First-principles data

Formula	Symmetry	System	Functional	Remark	Result	measured
CrCu₂Br₆	R3̄	-	rVV10	-	lowest q = 0 optical phonon frequency ν_opt (minus sign if imaginary) 16.38 cm^-1	-
La4As	Pm-3m	-	LAK	-	D(E) averaged from about 0.2 eV below to about 0.2 eV above EF 1.933 states/eV per atom	-
Pt₃RhHf₂	P4mm	-	HSE06 hybrid DFT	-	incompressibility 200 GPa	-
Cd₃MgS₃Se	Pm	-	r2SCANh+SOC	-	computed bandgap energy 2.29 eV	-
WNi2	Immm	-2% biaxial strain in the (001) plane	r2SCAN+rVV10	-	D(E) averaged from about 0.2 eV below to about 0.2 eV above EF 0.548 states/eV per atom; average Fermi velocity 4.389 10⁵ m/s; E_strain 16.23 meV atom⁻¹; avg. in-plane stress (+ = tension) -10.99 GPa	-
niobium(IV) fluoride (NbF₄)	I4/mmm	+2% [100] uniaxial strain, lateral dimensions fixed	HSE06 hybrid DFT	-	computed bandgap energy 0.00 eV	-
AlZn₂Sc₃	P3̄m1	-	PET-MAD-S 1.6 (machine-learned potential)	without LO-TO splitting	highest optical phonon frequency at Γ 306 cm^-1	-
GaCsS₂-mC16	C2/c	-	r2SCAN meta-GGA	-	cell length a 7.505 Å; cell parameter along the b axis 12.34 Å; cell length c 5.925 Å; ρ 3.507 g/cm^3; mean nearest-neighbour distance 2.638 Å; angle between the a and c axes of the conventional cell 112.9 °	a = 10.572, b = 10.571, c = 16.085 Å (monoclinic TlGaSe2 type, layered, single crystal, 293 K, single-crystal XRD, on the paper's own axes)